DFT results

Q: What does SevenNet-l3i5 (machine-learned potential) give for laffittite (AgHgAsS₃)?
A: The V/N is 23.9 Å3/atom.
Measurements on AgHgAsS3 (Cc) find a volume of 21.86 Å³/atom (diffraction).